Simulation summary

MACE-MPA-0 (machine-learned potential) predicts that Sr₆S₅Se (C2/m) has a cell volume per atom of 28.4 A^3/atom.

HSE gives CsCuSe (Cmcm) (ε_[100] = -2.4%, uniaxial) a cell volume per atom of 37.3 A^3/atom.

PET-OMAD-S (machine-learned potential) gives CsLiTeBr4Cl2 (C2) a cell volume per atom of 35.7 A^3/atom.

HSE predicts that CuIn₄P₄Se (R3m) has a cell volume per atom of 24.6 A^3/atom.

r2SCAN+rVV10 gives ScNiSn (F-43m) a cell volume per atom of 19.0 A^3/atom. As measured, ScNiSn (Pnma) has a volume of 18.03 Å³/atom (diffraction).

AM05 gives WMo₂Ni (I4/mmm) a cell volume per atom of 14.2 A^3/atom.

GGA-PBEsol predicts that Ag₂ZnSnS₄ (I-42m) has a cell volume per atom of 22.2 A^3/atom.

r²SCAN predicts that YBaCuFeO₅ (P4mm) (remark: not the ground state) has a cell volume per atom of 12.9 A^3/atom.

HSE predicts that Pb₂SSe (I4₁/amd) has a cell volume per atom of 27.9 A^3/atom.

HSE predicts that Zr2AlSiGe (Imm2) has a cell volume per atom of 17.6 A^3/atom.

AM05 predicts that NbRu₅ (P-62m) has a cell volume per atom of 13.9 A^3/atom.

r2SCAN+rVV10 predicts that Ga₄TeS₃ (P3m1) (-0.75% biaxial strain parallel to (0001)) has a cell volume per atom of 23.4 A^3/atom.